First-principles data

Calculations on α-GeS (ε$_{biax}$ = +3% in the (100) plane, all other strains zero) with rSCAN yield a mean electron effective mass of 0.31 electron masses. Calculations on AlC$_{2}$Ta$_{3}$ MAX phase (under biaxial strain of +1.2% in the (0001) plane) with DFT-PBEsol yield a volume of 13.2 Å³ per atom. Measurements on unstrained AlC2Ta3 (P63/mmc) find a volume of 13.18 Å³/atom (293 K, diffraction). Calculations on HfN$_{5}$Ti$_{2}$Zr$_{2}$ (space group R$\bar{3}$m) (under uniaxial strain of -1% in the [0001] direction) with PET-OMAD-S (machine-learned potential) yield a volume of 10.7 Å³ per atom. With DFT-PBE, we obtain for ScInGa2O6 (space group R3) (-0.75% biaxial strain in the (0001) plane) a mean electron effective mass of 0.31 electron masses.